Computed values

Q: What does PET-OMat-S (machine-learned potential) give for SrPbFeBiO6 (F-43m, No. 216) (remark: not the ground state; without LO-TO splitting)?
A: The maximum zone-center phonon frequency (no LO-TO splitting) is 656 cm-1.

Task: estimate the HSE12s result for NiPdZn2As2 (P-4m2, No. 115) (remark: without LO-TO splitting).
Answer: maximum zone-center phonon frequency (no LO-TO splitting) 231 cm-1

Q: What does DFT-PBEsol give for BaLa2ZnSe5 (I4/mcm, No. 140) (remark: without LO-TO splitting)?
A: The maximum zone-center phonon frequency (no LO-TO splitting) is 261 cm-1.

Task: estimate the DFT-r2SCAN result for NbAu3 (Pmmn, No. 59) (remark: without LO-TO splitting).
Answer: maximum zone-center phonon frequency (no LO-TO splitting) 182 cm-1

Q: What does DFT-PBEsol give for Ag2SnGeBr6 (R3) (-4.5% uniaxial strain along [0001]) (remark: without LO-TO splitting)?
A: The maximum zone-center phonon frequency (no LO-TO splitting) is 167 cm-1.

Q: What does DFT-r2SCAN give for In2Al3As3P2 (Imm2) (remark: without LO-TO splitting)?
A: The maximum zone-center phonon frequency (no LO-TO splitting) is 419 cm-1.

Experiment gives HfO2 (P21/c) at ambient pressure a highest zone-centre phonon of 773 cm⁻¹ (Raman scattering).
Task: estimate the DFT-PBEsol result for monoclinic hafnium oxide (P21/c, No. 14) (at 2 gigapascals) (remark: without LO-TO splitting).
Answer: maximum zone-center phonon frequency (no LO-TO splitting) 761 cm-1

Q: What does r2SCAN+D3(BJ) give for Cs2TeO4 (cesium tellurate) (I4/mmm, No. 139) (in the unit cell of Rb2TeO4) (remark: without LO-TO splitting)?
A: The maximum zone-center phonon frequency (no LO-TO splitting) is 800 cm-1.

Q: What does DFT-PBEsol give for CdZn5Te6 (P-4m2, No. 115) (remark: without LO-TO splitting)?
A: The maximum zone-center phonon frequency (no LO-TO splitting) is 197 cm-1.

Q: What does DFT-HSE06 give for LaRu2GeP (I4mm, No. 107) (remark: without LO-TO splitting)?
A: The maximum zone-center phonon frequency (no LO-TO splitting) is 364 cm-1.

Q: What does DFT-r2SCAN give for Sc2Zr2CoNiZn2 (I4mm) (at 2 GPa) (remark: without LO-TO splitting)?
A: The maximum zone-center phonon frequency (no LO-TO splitting) is 263 cm-1.

Q: What does DFT-PBEsol give for TaNb2P3 (I41md, No. 109) (remark: without LO-TO splitting)?
A: The maximum zone-center phonon frequency (no LO-TO splitting) is 397 cm-1.

In the lab, V2O5 (P21/m) shows a highest zone-centre phonon of 1017 cm⁻¹ (powder, Raman spectroscopy).
Task: estimate the rVV10 result for β-vanadium pentoxide (remark: without LO-TO splitting).
Answer: maximum zone-center phonon frequency (no LO-TO splitting) 1045 cm-1

Q: What does DFT-HSE06 give for HgSc2Se4 (P-42m, No. 111) (remark: without LO-TO splitting)?
A: The maximum zone-center phonon frequency (no LO-TO splitting) is 284 cm-1.

Q: What does PET-OMat-S (machine-learned potential) give for BaGa5 (P6/mmm) (remark: without LO-TO splitting)?
A: The maximum zone-center phonon frequency (no LO-TO splitting) is 139 cm-1.

Task: estimate the DFT-PBEsol result for PbGe7 (I-42m, No. 121) (remark: without LO-TO splitting).
Answer: maximum zone-center phonon frequency (no LO-TO splitting) 271 cm-1

Q: What does DFT-r2SCAN give for CsCdTlCl6 (P312, No. 149) (-0.75% biaxial strain parallel to (0001)) (remark: without LO-TO splitting)?
A: The maximum zone-center phonon frequency (no LO-TO splitting) is 248 cm-1.

Task: estimate the DFT-PBEsol result for Ba6TiO8 (Fm-3m) (remark: without LO-TO splitting).
Answer: maximum zone-center phonon frequency (no LO-TO splitting) 514 cm-1

Task: estimate the HSEsol result for Sc6YBiO12 (R-3) (remark: without LO-TO splitting).
Answer: maximum zone-center phonon frequency (no LO-TO splitting) 651 cm-1

Task: estimate the DFT-HSE06 result for La2YO3 (P-3m1, No. 164) (+1.2% biaxial strain parallel to (0001)) (remark: without LO-TO splitting).
Answer: maximum zone-center phonon frequency (no LO-TO splitting) 378 cm-1

Q: What does DFT-HSE06 give for MnGa2S4 (manganese thiogallate) (I-4, No. 82) (+3% equibiaxial strain in (001), other strain components zero) (remark: without LO-TO splitting)?
A: The maximum zone-center phonon frequency (no LO-TO splitting) is 348 cm-1.

Task: estimate the SevenNet-l3i5 (machine-learned potential) result for BaAg2As2 (I4/mmm, No. 139) (remark: without LO-TO splitting).
Answer: maximum zone-center phonon frequency (no LO-TO splitting) 165 cm-1

Q: What does DFT-r2SCAN give for Ga4PAs3 (P3m1, No. 156) (remark: without LO-TO splitting)?
A: The maximum zone-center phonon frequency (no LO-TO splitting) is 363 cm-1.

In the lab, unstrained CuGeO3 (orthorhombic, non-dimerized, Pmma) shows a highest zone-centre phonon of 890.9 cm⁻¹ (single crystal, inelastic neutron scattering).
Task: estimate the MACE-MPA-0+D3(BJ) (machine-learned potential) result for orthorhombic copper germanate (+0.5% biaxial strain parallel to (001)) (remark: not the ground state; without LO-TO splitting).
Answer: maximum zone-center phonon frequency (no LO-TO splitting) 708 cm-1

Task: estimate the DFT-PBEsol result for PdTe2 (palladium ditelluride) (Pa-3, No. 205) (remark: without LO-TO splitting).
Answer: maximum zone-center phonon frequency (no LO-TO splitting) 165 cm-1

In experiments on Mg2Si (Fm-3m), the highest zone-centre phonon is 266.9 cm⁻¹ (300 K, infrared-active TO mode).
Task: estimate the DFT (LDA) result for antifluorite magnesium silicide (remark: without LO-TO splitting).
Answer: maximum zone-center phonon frequency (no LO-TO splitting) 288 cm-1

Q: What does DFT-r2SCAN give for Sc2C3N6 (C2/m) (remark: without LO-TO splitting)?
A: The maximum zone-center phonon frequency (no LO-TO splitting) is 2137 cm-1.

Task: estimate the DFT-HSE06 result for Nb4Rh (I4/m, No. 87) (remark: without LO-TO splitting).
Answer: maximum zone-center phonon frequency (no LO-TO splitting) 255 cm-1

Task: estimate the rVV10 result for LaHCl2 (R3m) (remark: without LO-TO splitting).
Answer: maximum zone-center phonon frequency (no LO-TO splitting) 1073 cm-1

Task: estimate the DFT-PBEsol result for KNO3 (R3m) (+0.5% biaxial strain in the (10-10) plane) (remark: without LO-TO splitting).
Answer: maximum zone-center phonon frequency (no LO-TO splitting) 1380 cm-1

Q: What does DFT-PBEsol give for CuCNSe (R3m, No. 160) (remark: without LO-TO splitting)?
A: The maximum zone-center phonon frequency (no LO-TO splitting) is 2179 cm-1.

Task: estimate the DFT-PBEsol result for LaPdNiZn (R3m, No. 160) (remark: without LO-TO splitting).
Answer: maximum zone-center phonon frequency (no LO-TO splitting) 228 cm-1